Experiment gives CaCl2 (Pnnm) a density of 2.15 g/cm³ (hydrophilite) and a cohesive energy of 1217.4 kJ/mol (298 K, enthalpy of atomisation at 298.15 K). orthorhombic calcium dichloride in No. 58 was studied in r2SCAN+rVV10, where its density equals 2.24 g/cm³, its energy above competing phases equals 10 meV/atom and its cohesive energy equals 4.41 eV/atom. Within r2SCAN, tetragonal LaPtSi₃ in No. 107 is found to have a resistivity at 300 K of 21.9 μΩ cm. Within HSE06, trigonal CuScTe₂ in No. 156 is found to have a calculated band gap of 0.88 eV. When Cs2LiVO4 (Cmc21) is measured, the optical gap is 3.7 eV (at an unstated temperature, by diffuse reflectance, on a polycrystalline sample). Within G0W0 with spin-orbit coupling, Cs2LiVO4 in Cmc21 is found to have a calculated band gap of 6.76 eV. L21 Cu₂InTi was studied in r2SCAN, where its resistivity at 300 K equals 18.4 μΩ cm. In experiments on BeNaSb (P63/mmc), the volume is 23.10 Å³/atom (diffraction). Within r2SCAN, hexagonal BeNaSb in No. 194 is found to have a volume of 23.1 Å³ per atom. Within r2SCAN, tetragonal BiLiS₂ in No. 141 is found to have a calculated least direct gap of 1.04 eV. Within r2SCAN, CaTi4CN4 in R-3m is found to have a density of 4.80 g/cm³, a cohesive energy of 6.39 eV/atom and a states at Fermi level of 0.287 per eV per atom. monoclinic Ba₃CaMoO₇ in No. 11 was studied in r2SCAN with independent particles and HSE06's gap, where its electronic permittivity by independent particles equals 4.43, its Abbe number equals 17.0, its spread of the onset of absorption between polarisations equals 0.05 eV, its limiting solar efficiency of a film 500 nm thick equals 1.9 % and its absorption coefficient at 589 nm equals 0.00 per μm. SiP4S4 in P-4 was studied in optB86b-vdW, where its volume equals 21.9 Å³ per atom. hexagonal NaNbSe₂ in No. 194 was studied in r2SCAN+rVV10, where its calculated least direct gap equals 1.35 eV. cubic RaSr₃ in No. 225 was studied in r2SCAN, where its density equals 3.40 g/cm³ and its states at Fermi level equals 1.21 per eV per atom. Within r2SCAN, TiReTc2 in Fm-3m is found to have a net magnetic moment of 0.00 μB per atom. tetragonal Ag₂AlZr₂ in No. 139 was studied in r2SCAN, where its density equals 7.44 g/cm³, its energy above competing phases equals 36 meV/atom, its cohesive energy equals 4.38 eV/atom and its states at Fermi level equals 0.54 per eV per atom. trigonal HLiPd₂ in No. 164 was studied in r2SCAN, where its net magnetic moment equals 0.00 μB per atom. Within r2SCAN, triclinic CuK₃O₈W₂ in No. 2 is found to have a calculated band gap of 2.84 eV. cubic CuPt₃Sc₂Zr₂ in No. 224 was studied in r2SCAN, where its formation energy equals -0.93 eV per atom. cubic sodium orthotantalate in No. 217 was studied in r2SCAN (remark: without LO-TO splitting), where its highest zone-center phonon frequency equals 792 cm⁻¹. orthorhombic HO₆Re₂ in No. 38 was studied in r2SCAN, where its formation energy equals -1.59 eV per atom. Within r2SCAN, from the Fermi surface, tetragonal vanadium trialuminide in No. 139 is found to have a mean plasma frequency of 2.26 eV. Within Boltzmann equation in PET-MAD, on a structure that the potential relaxed and DFT didn't, SrPtO3 in Cmcm (temperature: 300) is found to have a share of the lattice thermal conductivity that is tunnelling between modes at 300 K by the Boltzmann equation in a learned potential of 1 %, a share of the heat-carrying phonons' scattering that is by four-phonon collisions at 300 K by the Boltzmann equation in a learned potential of 5 % and a free path beyond which half of the heat is carried at 300 K by the Boltzmann equation in a learned potential of 59.2 nm. Within r2SCAN, hexagonal FeHf₆Sb₂ in No. 189 is found to have a volume of 20.6 Å³ per atom. Within r2SCAN, BaCuTeF in P4/nmm is found to have a net magnetic moment of 0.00 μB per atom. Within r2SCAN, Hf2NiRh5 in P4/mmm (element: Ni) is found to have a mean screening shift of Ni 2p3/2 of -0.43 eV.